Simulation summary

Task: estimate the DFT-r2SCAN result for xenotime YPO4 (I41/amd).
Answer: bulk modulus B_0 149 GPa
In experiments on it, the bulk modulus is 149 GPa (zircon, 300 K, synchrotron powder XRD).

Q: What does r²SCAN+rVV10 give for cubic Tl3SbSe3 (P2_13, No. 198)?
A: The bulk modulus B_0 is 24 GPa.

Q: What does DFT-r2SCAN give for monoclinic CaSi2CN2 (Cm, No. 8)?
A: The bulk modulus B_0 is 192 GPa.

Task: estimate the DFT-r2SCAN result for rhombohedral Gd2Ir7 (R-3m, No. 166).
Answer: bulk modulus B_0 232 GPa

Q: What does DFT-r2SCAN give for cubic Sc2ZnIn (Fm-3m, No. 225)?
A: The bulk modulus B_0 is 77 GPa.

Task: estimate the r²SCAN+rVV10 result for trigonal Tl2SnTe2 (P-3m1, No. 164).
Answer: bulk modulus B_0 26 GPa

Task: estimate the r²SCAN+rVV10 result for tetragonal Eu2IBrF2 (P4mm, No. 99).
Answer: bulk modulus B_0 37 GPa

Q: What does DFT-r2SCAN give for tetragonal SmZrSb (I4/mmm, No. 139)?
A: The bulk modulus B_0 is 80 GPa.